Formula	Space group	System	experiment	Functional	Volume [Å³/atom]
rock-salt sodium iodide	-	at 1.5 GPa	NaI (Fm-3m) at ambient pressure: volume 33.90 Å³/atom (diffraction)	PBE	32.2
CsO	P63/mmc	-	CsO (Immm): volume 26.11 Å³/atom (diffraction)	rev-vdW-DF2	25.5
CsRbH2	P4/mmm	-	-	r2SCAN	29.8
rock-salt NbC	Fm-3m	-0.8% biaxial strain in the (001) plane	unstrained NbC (Fm-3m): volume 11.16 Å³/atom (diffraction)	MEAM (force field)	11.7
C3 Hf1 Ti2	P-3m1, no. 164	-	-	PBEsol	10.7
2H-tin(IV) sulfide	-	at 6 GPa	-	PBE+D3(BJ)	19.9
LaSF	P4/nmm	+3% biaxial strain in the (001) plane	unstrained LaSF (P4/nmm): volume 19.09 Å³/atom (diffraction)	PET-MAD-S 1.6 (machine-learned potential)	19.6
ε-zirconium dihydride	-	-3.6% uniaxial strain along [100]	unstrained ZrH2 (I4/mmm): volume 9.13 Å³/atom (diffraction)	PET-OMAD-S (machine-learned potential)	9.0